Calculated properties

When Cu6PS5Br (R3c, rhombohedral) is calculated with r2SCAN, the cell volume per atom is 17 A^3/atom. In the lab, Cu6PS5Br (Cc) shows a volume of 17.41 Å³/atom (diffraction).
We ran r2SCAN on ScPtAl5 (P4/mmm, tetragonal) and found that its cell volume per atom is 17 A^3/atom.